Computed values

- Ge4TeSe3, isolated sheet: PET-MAD-S 1.6 (machine-learned potential) (remark: doubtful: it relaxed to a cell whose proportions differ from the given one's by over 8%) enthalpy of formation -0.1 eV per atom
- CdSiCTe in R3m: DFT-PBEsol enthalpy of formation 0.6 eV per atom
- Co3Ir in Pm-3m: DFT-PBE (remark: doubtful) enthalpy of formation 0.0 eV per atom
- GaAl5PSb3As2 in Pm: vdW-DF-C09 (remark: doubtful: it includes the strain energy of another functional's geometry) enthalpy of formation -0.3 eV per atom
- Sb4SeS3I4 in Pm: PBE+D3(BJ) enthalpy of formation -0.5 eV per atom
- Si2N2O in Cmc21: DFT-PBEsol (remark: doubtful: it includes the strain energy of another functional's geometry) enthalpy of formation -1.8 eV per atom; vs experiment: formation enthalpy -888 kJ/mol (powder, 298.15 K, Knudsen-cell mass spectrometry)
- NiAl in R-3m: DFT-PBE (remark: doubtful: it includes the strain energy of another functional's geometry) enthalpy of formation -0.4 eV per atom; vs experiment: NiAl (Pm-3m): formation enthalpy -120 kJ/mol (give or take 0.041, by oxide melt solution calorimetry)
- rhombohedral Sb2Se3, isolated sheet, 1-layer-thick film: rev-vdW-DF2 (remark: doubtful: it includes the strain energy of another functional's geometry) enthalpy of formation -0.2 eV per atom